DFT results

With PBE+D3(BJ), we obtain for LiF [Fm-3m] (remark: doubtful: it includes the strain energy of another functional's geometry) a heat of formation of -3.04 eV per atom. When it is measured, the formation enthalpy is -146.3 kcal/mol (rock-salt).
Calculations on Cd6S5Se [#157] with r2SCAN+rVV10+SOC (remark: doubtful: it includes the strain energy of another functional's geometry) yield a heat of formation of -0.82 eV per atom.
Calculations on ordered Ba0.5Sr0.5Hf0.5Zr0.5O3 [#129] with optB86b-vdW (remark: doubtful: it includes the strain energy of another functional's geometry) yield a heat of formation of -3.59 eV per atom.
With TPSS, we obtain for LiNbO3-type lithium metatantalate (remark: doubtful: it includes the strain energy of another functional's geometry) a heat of formation of -2.71 eV per atom. Experiment gives LiTaO3 (R3c) a formation enthalpy of -1416 kJ/mol (rhombohedral, powder, 298 K, oxide melt solution calorimetry with thermochemical cycle).
With LDA, we obtain for scandium orthoaluminate [#155] a heat of formation of -3.64 eV per atom.
With PBE, we obtain for aluminum(III) oxide [#148] a heat of formation of -2.96 eV per atom. When Al2O3 (phase not stated) is measured, the formation enthalpy is -1676 kJ/mol (298.15 K).
With PBEsol, we obtain for ordered PbTe0.25S0.5Se0.25 [#47] a heat of formation of -0.45 eV per atom.
With PBEsol, we obtain for Ca3CdMgO5 [#44] a heat of formation of -2.58 eV per atom.
With PBE, we obtain for N3NbTa2 [#38] (remark: doubtful: it includes the strain energy of another functional's geometry) a heat of formation of -1.23 eV per atom.
With PET-OMat-S (machine-learned potential), we obtain for CdSb2Sn [#156] a heat of formation of 0.01 eV per atom.
With AM05, we obtain for Ge4Pb3Si [#215] a heat of formation of 0.25 eV per atom.
With LDA, we obtain for BiSbSnTe4 [#160] a heat of formation of -0.19 eV per atom.
With PET-OMat-S (machine-learned potential), we obtain for Pb4CdSTe4 [R3m] a heat of formation of -0.40 eV per atom.
Calculations on ordered GaIn0.5Al0.5O3 [#8] with PBE yield a heat of formation of -2.07 eV per atom.
With PBEsol, we obtain for ordered YSc0.5In0.5N2 [#160] a heat of formation of -1.40 eV per atom.
Calculations on CdHg3Se4 [P-43m] with r²SCAN (remark: doubtful: it includes the strain energy of another functional's geometry) yield a heat of formation of -0.36 eV per atom.
Calculations on TiBiRu2O6 [R3] with PBEsol yield a heat of formation of -1.47 eV per atom.
Calculations on Ru3Ir [Imm2] with PBEsol yield a heat of formation of -0.05 eV per atom.
With PBE+D3(BJ), we obtain for a sheet of InGaSeTe [P3m1] (1 layer) a heat of formation of -0.32 eV per atom.
Calculations on CSi4Sn [#1] with PBEsol yield a heat of formation of 0.20 eV per atom.
With WC, we obtain for HfN3Zr2 [#164] (remark: doubtful: it includes the strain energy of another functional's geometry) a heat of formation of -2.16 eV per atom.
Calculations on TaVC [P3m1] with PBE (remark: doubtful: it includes the strain energy of another functional's geometry) yield a heat of formation of -0.53 eV per atom.
With PBE, we obtain for CGe3 [#160] (remark: doubtful: it includes the strain energy of another functional's geometry) a heat of formation of 0.58 eV per atom.
With LDA, we obtain for AlSSeTl [#160] a heat of formation of -0.81 eV per atom.